Calculated properties

Compound & Symmetry & Case & Theory & Remark & Result & measured \\
\hline
Pt₂Sc & Fd3̄m & - & DFT-PBEsol & - & volume per atom 17.1 Å3/atom & - \\
B2AsSb & R3m & +4.5% biaxial strain in the (11-20) plane, other dimensions held & HSE06@PBE & - & calculated Eg^dir 1.499 eV & - \\
InCuAg & F4̄3m & - & PET-OMat-S (machine-learned potential) & - & lowest optical phonon frequency at Γ (imaginary shown as negative) 105.5 cm^-1 & - \\
NaInO₂ (sodium indate) & R3̄m & +0.5% uniaxial strain parallel to [0001] & DFT-PBEsol & - & lowest optical phonon frequency at Γ (imaginary shown as negative) 144.2 cm^-1; Tr(κL)/3 at room temperature 9.964 W m-1 K-1; lattice thermal conductivity perpendicular to the c axis at room temperature 12.71 W m-1 K-1; direction-averaged lattice contribution to the thermal conductivity at room temperature with every element isotopically pure 9.975 W m-1 K-1 & - \\
RuMoSi & F4̄3m & - & PET-OMAD-S (machine-learned potential) & without LO-TO splitting & highest-frequency Γ mode without LO–TO splitting 309 cm^-1 & - \\
NbC (columbium carbide) & P6̄m2 & - & PET-OMAD-S (machine-learned potential) & - & bulk elastic modulus 261 GPa & NbC (Fm-3m): bulk modulus 281 GPa (powder, synchrotron X-ray diffraction in a diamond anvil cell to 38 GPa) \\
InBSb₂ & P4̄m2 & - & DFT-PBEsol & - & VRH shear modulus G 26.63 GPa; VRH Young's modulus 69.95 GPa; stiffness matrix element C11 90.85 GPa; stiffness matrix element C12 42.86 GPa; stiffness matrix element C13 47.58 GPa; stiffness matrix element C33 107.0 GPa & - \\
MoTiN2 & P-6m2 & - & DFT-PBEsol & - & product of resistivity and electron mean free path, averaged over directions 10.26 10⁻¹⁶ Ω m²; ρ0λ within the basal plane 9.126 10⁻¹⁶ Ω m²; ρ0λ along c 13.66 10⁻¹⁶ Ω m²; Hill-averaged Poisson ratio 0.280; longitudinal sound speed in the polycrystalline material 8.612 km/s; aggregate shear-wave velocity VS 4.761 km/s & - \\